{"compound": "Sr5Si2N6", "space_group": "C2/c", "method": "HSE06 hybrid DFT", "V/N [Å³ per atom]": 17}
{"compound": "Ag(C₄H₆N₂S)(NO₃)", "space_group": "P2₁/c", "method": "r²SCAN+rVV10", "V/N [Å³ per atom]": 11}
{"compound": "Pb7GeO16", "space_group": "Immm", "method": "r2SCAN meta-GGA", "V/N [Å³ per atom]": 13}
{"compound": "gallium aluminum phosphide Ga₃AlP₄", "space_group": "I4̄2m", "method": "r²SCANh", "V/N [Å³ per atom]": 20}
{"compound": "lead titanium tantalum oxide Pb₂₇Ti₂TaO₃₃", "space_group": "P1", "method": "r²SCAN+rVV10", "V/N [Å³ per atom]": 18}
{"compound": "lanthanum tantalum oxide LaTaO₄", "space_group": "P2/c", "method": "r²SCAN+rVV10", "V/N [Å³ per atom]": 14, "expt.": "LaTaO4 (Cmc21): volume 13.61 Å³/atom (diffraction)"}
{"compound": "AgZnGaTe3", "space_group": "I-42d", "method": "HSE06 hybrid DFT", "V/N [Å³ per atom]": 30}
{"compound": "Hf2Re3Mn", "space_group": "P63/mmc", "method": "r2SCAN meta-GGA", "V/N [Å³ per atom]": 17}
{"compound": "tin molybdenum oxide Sn₂MoO₆", "space_group": "P4₂/mnm", "method": "r2SCAN meta-GGA", "V/N [Å³ per atom]": 12}
{"compound": "sodium erbium lutetium bromide Na₂₄Er₇LuBr₄₈", "space_group": "P1̄", "method": "r²SCAN+rVV10", "V/N [Å³ per atom]": 28}
{"compound": "CuRhTe4", "space_group": "P2/m", "method": "r²SCAN+rVV10", "V/N [Å³ per atom]": 25}
{"compound": "Cu2SnSe2S", "space_group": "Cmc21", "method": "DFT (PBEsol)", "V/N [Å³ per atom]": 22}
{"compound": "silver copper aluminum sulfide AgCuAl₂S₄", "space_group": "I4̄2m", "method": "r2SCAN meta-GGA", "V/N [Å³ per atom]": 20}
{"compound": "lead bismuth selenide Pb₁₅BiSe₁₆", "space_group": "Im3̄m", "method": "r²SCAN+rVV10", "V/N [Å³ per atom]": 29}
{"compound": "tetragonal TiSnO3", "space_group": "P4mm", "method": "r²SCAN+U+rVV10", "V/N [Å³ per atom]": 13}
{"compound": "indium bismuth telluride In₃BiTe", "space_group": "P2₁/m", "method": "r²SCAN+rVV10", "V/N [Å³ per atom]": 32}
{"compound": "strontium calcium phosphide SrCaP₂", "space_group": "P6̄2m", "method": "HSE06 hybrid DFT", "V/N [Å³ per atom]": 26}
{"compound": "ClLaTe", "space_group": "Pnma", "method": "r²SCAN+rVV10", "V/N [Å³ per atom]": 28}
{"compound": "Ce₅GeSb₃", "space_group": "P6₃/mcm", "method": "r2SCAN meta-GGA", "V/N [Å³ per atom]": 30}
{"compound": "Th-Os-Pt compound Th₅OsPt₄", "space_group": "I4/m", "method": "r²SCAN+rVV10", "V/N [Å³ per atom]": 25}
{"compound": "dysprosium ruthenium telluride Dy₅Ru₂Te₂", "space_group": "Cmce", "method": "r²SCAN+rVV10", "V/N [Å³ per atom]": 26}
{"compound": "Zr-Cu-Zn compound Zr₆Cu₇Zn₁₆", "space_group": "Fm3̄m", "method": "DFT (PBEsol)", "V/N [Å³ per atom]": 15}
{"compound": "Ag₂CdGeSe₄", "space_group": "I4̄", "method": "r2SCAN meta-GGA", "V/N [Å³ per atom]": 26}
{"compound": "YNiSn", "space_group": "Pnma", "method": "r2SCAN meta-GGA", "V/N [Å³ per atom]": 20, "expt.": "volume 20.23 Å³/atom (diffraction)"}
{"compound": "Y-Cu-Ga compound Y₃Cu₂Ga", "space_group": "P3̄m1", "method": "r2SCAN meta-GGA", "V/N [Å³ per atom]": 22}
{"compound": "La-Zn-In compound LaZn₃In", "space_group": "I4mm", "method": "r²SCAN+rVV10", "V/N [Å³ per atom]": 21}
{"compound": "BCoNTh", "space_group": "P4/nmm", "system": "no spin", "method": "r2SCAN meta-GGA", "V/N [Å³ per atom]": 12}
{"compound": "O₁₁P₂W₂", "space_group": "Pnma", "method": "r2SCAN meta-GGA", "V/N [Å³ per atom]": 13}
{"compound": "hafnium titanium nitride Hf₂TiN₂", "space_group": "Immm", "method": "r2SCAN meta-GGA", "V/N [Å³ per atom]": 13}
{"compound": "Ca3InN3", "space_group": "P63/m", "method": "r2SCAN meta-GGA", "V/N [Å³ per atom]": 17}
{"compound": "calcium ruthenium germanide Ca₂RuGe₂", "space_group": "C2/m", "method": "r²SCANh", "V/N [Å³ per atom]": 22}
{"compound": "As₂InO₈Y", "space_group": "I4̄m2", "method": "r2SCAN meta-GGA", "V/N [Å³ per atom]": 13}